First-principles data

| compound | space group | theory | remark | bulk modulus [GPa] | expt. |
|---|---|---|---|---|---|
| rhombohedral Ga₇P₃Sb₄ | R3m | PET-OMat-S (machine-learned potential) | - | 53 | - |
| trigonal Zn₅MnO₆ | P3m1 | rigid-ion Morse (force field) | - | 137 | - |
| Ti | Fm-3m | PBEsol | - | 115 | Ti (P63/mmc): bulk modulus 101.3 GPa (298 K, ultrasonic sound velocities) |
| rhombohedral B₄Ge | R-3m | MACE-MPA-0 (machine-learned potential) | - | 166 | - |
| tetragonal Tl₂BrCl | P4/mmm | PBEsol | - | 28 | - |
| hexagonal VNbN₂ | P-6 | PBEsol | - | 340 | - |
| tetragonal MoWO₆ | P4/nmm | PET-MAD-S 1.6 (machine-learned potential) | - | 116 | - |
| A-type Sc₂O₃ | - | MACE-MPA-0 (machine-learned potential) | - | 169 | Sc2O3 (Ia-3): bulk modulus 198 GPa (single crystal, equation of state) |
| orthorhombic InScYN₃ | Cmmm | PET-OMat-S+D3(BJ) (machine-learned potential) | - | 168 | - |
| tetragonal Ag₈O₃S | P-42m | MACE-MPA-0 (machine-learned potential) | doubtful: it relaxed to a cell whose proportions differ from the given one's by over 8% | 57 | - |
| orthorhombic Ni₅CoPtMn | Pmmm | SevenNet-0 (machine-learned potential) | - | 192 | - |
| tetragonal InLi₂Cl₅ | I4/m | SevenNet-l3i5 (machine-learned potential) | - | 20 | - |
| rhombohedral ZrNiO₃ | R3c | SevenNet-l3i5 (machine-learned potential) | - | 163 | - |
| trigonal AlCuNi | P3m1 | MACE-MPA-0 (machine-learned potential) | - | 131 | - |
| Ga3AlN4 | P3m1 | PET-OMAD-S (machine-learned potential) | - | 187 | - |
| trigonal ZnMgO₂ | P3m1 | r2SCAN | - | 136 | - |
| MgGePb2N4 | Ama2 | PET-OMat-S (machine-learned potential) | - | 97 | - |
| HfNbN2 | P-6m2 | SevenNet-l3i5 (machine-learned potential) | - | 249 | - |
| wurtzite CdSe | - | PBE+D3(BJ) | - | 51 | bulk modulus 53.4 GPa |
| fcc Pt | - | PET-OMAD-S (machine-learned potential) | - | 264 | bulk modulus 278 GPa (compressibility) |
| zinc-blende SiGe | - | SevenNet-l3i5 (machine-learned potential) | - | 79 | - |
| L12 InLa₃ | - | PBE | - | 38 | - |
| rhombohedral NaCsClI | R3m | PET-OMAD-S (machine-learned potential) | - | 14 | - |
| TaNb2TiCo8 | P3m1 | SevenNet-0 (machine-learned potential) | - | 212 | - |